| Formula | Symmetry | System | observed | Method | Remark | Result |
|---|---|---|---|---|---|---|
| ZrIrAs | P4/nmm, #129 | - | - | r2SCAN | - | volume 20.1 Å³ per atom |
| ordered Mg0.25Hg0.75S | R3m, #160 | - | - | PET-OMAD-S (machine-learned potential) | without LO-TO splitting | top optical phonon 347 cm⁻¹ |
| C10H7Sb3 | P-1, #2 | - | - | optB88-vdW | - | theoretical band gap 1.07 eV |
| C5H8Te3 | C2/c, #15 | - | - | r2SCAN+D3(BJ) | - | volume 15.0 Å³ per atom |
| MgTa2O6 | C2/m, #12 | - | MgTa2O6 (P42/mnm): refractive index = 2.18 (along c, direct focusing in a polarizing microscope) | HSE06 | - | onset of strong absorption (10 per μm) 6.317 eV; reflectance at 589 nm 10.97 %; refractive index at 589 nm 1.991; extinction coefficient at 589 nm 0.000; refractive index at 193 nm 2.905; extinction coefficient at 193 nm 0.238 |
| C34H28N4 | C2/m, #12 | at 6 GPa | - | r2SCAN+D3(BJ)-ATM | - | theoretical band gap 0.99 eV |
| Pt10SnPb | Pmmm, #47 | - | - | PBEsol | - | density of states within about 0.4 eV of the Fermi level 0.836 states/eV per atom; shear modulus (Hill average) 51.59 GPa; Young's modulus (Hill average) 144.2 GPa; Poisson's ratio (Hill average) 0.398; longitudinal speed of sound in a polycrystal 3.921 km/s; transverse speed of sound in a polycrystal 1.617 km/s |
| Ta2AlC MAX phase | - | - | - | r2SCAN+rVV10 | - | density of states within about 0.2 eV of the Fermi level 0.306 states/eV per atom |
| GeSe2 | P3_121, #152 | - | GeSe2 (amorphous): optical gap = 2.18 eV (298 K, Tauc gap) | HSE06 | - | theoretical band gap 2.16 eV |
| Fe2PtAl3 | P4/mmm, #123 | +1% uniaxial strain along [100] | - | HSE06 | - | theoretical band gap 0.00 eV |
| GeCl3 | R-3 | at 4 GPa | - | evGW0@r2SCAN | - | onset of strong absorption (10 per μm) 6.842 eV; extinction coefficient at 589 nm 0.000 |
| Nb5Ag | Cmmm | -1.6% uniaxial strain along [001] | - | r2SCAN | - | lattice constant a 4.717 Å; lattice constant b 13.59 Å; lattice constant c 3.317 Å; density 8.939 g/cm³; mean distance to the nearest neighbour 2.786 Å; shortest distance from Ag to its first shell of neighbours 2.883 Å |
| Au5Sn | R32, #155 | - | - | r2SCAN | doubtful: two programs disagree under PBEsol | refractive index at 193 nm 1.492 |
| In4GaAlAs6 | Cm, #8 | -1.6% biaxial strain in the (001) plane | - | r2SCAN | - | lattice constant a 18.11 Å; lattice constant b 4.144 Å; lattice constant c 8.506 Å; density 5.369 g/cm³; mean distance to the nearest neighbour 2.536 Å; shortest distance from In to its first shell of neighbours 2.599 Å |
| Pt2Si | P-62m, #189 | +1.12% shear strain between [0001] and [1-100] | - | SCAN+rVV10 | - | density of states within about 0.2 eV of the Fermi level 0.199 states/eV per atom |
| ScPt2Sn | Cmcm, #63 | - | - | MACE-MPA-0 (machine-learned potential) | - | energy of formation -0.95 eV per atom |